| compound | space group | system | method | remark | result | lab value |
|---|---|---|---|---|---|---|
| Bi2Si2O7 | C2/m, monoclinic | In_Si, on 1 of 6 sublattice sites | DFT-LDA | - | computed largest energy gap near the Fermi level 2.148 eV; computed ε(lowest unoccupied) − ε(highest occupied) 0.000 eV | - |
| Zn7S4Se3 | R3m, rhombohedral | Te_Se (site 1 of 3), on 1 of 9 sublattice sites | r2SCAN+rVV10 | - | computed largest energy gap near the Fermi level 1.702 eV; computed ε(lowest unoccupied) − ε(highest occupied) 1.702 eV | - |
| orthorhombic MgGeN2 | Pna2_1, orthorhombic | Ni_Ge, on 1 of 8 sublattice sites | B1WC | doubtful: the run may have ended in a false, metastable or unconverged electronic or spin state | computed largest energy gap near the Fermi level 1.263 eV; computed ε(lowest unoccupied) − ε(highest occupied) 0.985 eV; total magnetization of the cell 2 μ_B; maximum spin magnetic moment on a single atom 1.268 μ_B | MgGeN2 (Pna21): band gap = 4.28 eV (film, optical transmittance) |
| M-TaYO4 | - | Bi_Ta, on 1 of 4 sublattice sites | DD-r2SCANH | - | computed largest energy gap near the Fermi level 4.722 eV; computed ε(lowest unoccupied) − ε(highest occupied) 4.722 eV | undoped TaYO4 (C2/c): optical gap = 5.0 eV (single crystal, absorption edge from Tauc plots of polarized transmittance) |
| PtHf3Se8 | C2/m, monoclinic | - | r2SCAN+D3(BJ) | - | computed largest energy gap near the Fermi level 0.536 eV; computed ε(lowest unoccupied) − ε(highest occupied) 0.536 eV | - |
| Zn3Hg3Se2Te4 | Cm, monoclinic | neutral Se_Te (next to 3 Hg and 1 Zn), supercell of 36 atoms | HSE | - | computed largest energy gap near the Fermi level 0.604 eV; computed ε(lowest unoccupied) − ε(highest occupied) 0.604 eV | - |
| Fe2Cs4O5 | C2/c, monoclinic | Ge_Fe, on 1 of 8 sublattice sites | HSE | not the ground state; doubtful | computed largest energy gap near the Fermi level 1.394 eV | - |
| Sr3Li4Si2N6 | C2/m, monoclinic | neutral Li_i, supercell of 45 atoms | GGA-PBEsol | - | computed largest energy gap near the Fermi level 1.982 eV; computed ε(lowest unoccupied) − ε(highest occupied) 0.000 eV | - |
| spinel Ga2ZnO4 | Fd-3m, cubic | Pb_Ga, on 1 of 8 sublattice sites | MGGAC | - | computed largest energy gap near the Fermi level 2.088 eV; computed ε(lowest unoccupied) − ε(highest occupied) 0.000 eV | - |
| NaSr2InBr6 | R3 | - | SCAN | - | computed largest energy gap near the Fermi level 3.845 eV; computed ε(lowest unoccupied) − ε(highest occupied) 3.845 eV | - |
| Fe-langasite Fe3Sr3Si2SbO14 | - | Zn_Fe, on 1 of 6 sublattice sites | GGA-PBEsol | not the ground state; doubtful | computed largest energy gap near the Fermi level 0.441 eV | - |
| MnLiO4 | Cmcm, orthorhombic | - | HISS | - | computed largest energy gap near the Fermi level 3.101 eV; computed ε(lowest unoccupied) − ε(highest occupied) 3.101 eV | - |
| Hf4Ca4O11 | Pm, monoclinic | - | OFR2 | - | computed largest energy gap near the Fermi level 2.632 eV; computed ε(lowest unoccupied) − ε(highest occupied) 0.754 eV | - |
| Ag4Rb2S3 | C2/m, monoclinic | Pb_Ag (8-fold site), with 12.5% lead | HSE12 | - | computed largest energy gap near the Fermi level 0.805 eV; computed ε(lowest unoccupied) − ε(highest occupied) 0.000 eV | - |
| Al2InBN4 | P-42m, tetragonal | Ti_In, on 1 of 8 sublattice sites | HSE | doubtful: the cells may differ in a second way, such as a distortion that only some of them made, so their differences needn't come from the stated change | computed largest energy gap near the Fermi level 3.119 eV; computed ε(lowest unoccupied) − ε(highest occupied) 0.000 eV | - |
| B5PAs3Sb | R3m | - | HSE | - | computed largest energy gap near the Fermi level 1.131 eV; computed ε(lowest unoccupied) − ε(highest occupied) 1.131 eV | - |
| LiSbS2 | R-3, rhombohedral | - | HSE | - | computed largest energy gap near the Fermi level 1.870 eV; computed ε(lowest unoccupied) − ε(highest occupied) 1.870 eV | - |
| Sn3In4O12 | P1, triclinic | Ga_In (site 3 of 4), on 1 of 8 sublattice sites | HSE | - | computed largest energy gap near the Fermi level 2.924 eV; computed ε(lowest unoccupied) − ε(highest occupied) 2.924 eV | Sn3In4O12 (R-3): optical gap = 3.5 eV (rough estimate from transmission spectrum, degenerate n-type sputtered film, optical transmission) |
| Sb4STe5 | - | As substituting for Te (site 3 of 3) in a sheet, 1 in 10 | r²SCAN | - | computed largest energy gap near the Fermi level 0.515 eV; computed ε(lowest unoccupied) − ε(highest occupied) 0.000 eV | - |
| LiNaCO3 | P-62m, hexagonal | N_O (5-fold site), on 1 of 18 sublattice sites | HSE | - | computed largest energy gap near the Fermi level 3.531 eV; computed ε(lowest unoccupied) − ε(highest occupied) 3.531 eV; total magnetization of the cell 1 μ_B; maximum spin magnetic moment on a single atom 0.441 μ_B | - |
| WMg3O6 | R-3, rhombohedral | - | DD-RSH-CAM | - | computed largest energy gap near the Fermi level 6.357 eV; computed ε(lowest unoccupied) − ε(highest occupied) 6.357 eV | - |
| Al3GaN3P | Pm, monoclinic | Cd_Ga, on 1 of 4 sublattice sites | PBE0 | doubtful | computed largest energy gap near the Fermi level 1.087 eV; total magnetization of the cell 0.000 μ_B; maximum spin magnetic moment on a single atom 0.000 μ_B | - |
| BiTaO4 | P-1 | Nb substituting for Ta (site 1 of 2), 1 in 4 | BLYP | - | computed largest energy gap near the Fermi level 2.903 eV; computed ε(lowest unoccupied) − ε(highest occupied) 2.903 eV | undoped BiTaO4 (P-1): band gap = 2.77 eV (powder, UV-visible diffuse reflectance) |
| GaSrF5 | C2/c, monoclinic | Cl_F (site 3 of 3), on 1 of 20 sublattice sites | r²SCAN | - | computed largest energy gap near the Fermi level 5.476 eV; computed ε(lowest unoccupied) − ε(highest occupied) 5.476 eV | - |
| 3R-InCuO2 | - | Na_Cu, on 1 of 13 sublattice sites | r²SCAN | - | computed largest energy gap near the Fermi level 0.719 eV; computed ε(lowest unoccupied) − ε(highest occupied) 0.719 eV | - |
| Rb2TeAt6 | I4/m, tetragonal | neutral At_Te, supercell of 36 atoms | HSE | doubtful | computed largest energy gap near the Fermi level 0.719 eV | - |
| rhombohedral perovskite AlLaO3 | - | P_Al, with 25% phosphorus | EV93 | - | computed largest energy gap near the Fermi level 2.688 eV; computed ε(lowest unoccupied) − ε(highest occupied) 2.688 eV | undoped AlLaO3 (R-3c): band gap = 5.6 eV (single crystal, optical measurement) |
| AlGaS2Se | Cm, monoclinic | - | HSE | - | computed largest energy gap near the Fermi level 2.939 eV; computed ε(lowest unoccupied) − ε(highest occupied) 2.939 eV | - |
| w-BN | P6_3mc, hexagonal | As_B, on 1 of 36 sublattice sites | GGA-PBEsol | - | computed largest energy gap near the Fermi level 3.155 eV; computed ε(lowest unoccupied) − ε(highest occupied) 1.018 eV | undoped BN (hexagonal, P63/mmc): band gap = 5.9 eV (direct) |
| CuTl2AsO4 | P2_1, monoclinic | Si_As, on 1 of 4 sublattice sites | HSE | - | computed largest energy gap near the Fermi level 2.019 eV; computed ε(lowest unoccupied) − ε(highest occupied) 2.019 eV; total magnetization of the cell 1 μ_B; maximum spin magnetic moment on a single atom 0.489 μ_B | - |
| ordered WSe1.5Te0.5 | - | freestanding sheet | HSE03 | - | computed largest energy gap near the Fermi level 0.248 eV; computed ε(lowest unoccupied) − ε(highest occupied) 0.248 eV | - |
| ZrSnSe2S2 | P-4 | neutral Sn vacancy (next to 4 S), 24-atom cell | PBE0@PBE | - | computed largest energy gap near the Fermi level 2.296 eV; computed ε(lowest unoccupied) − ε(highest occupied) 2.296 eV | - |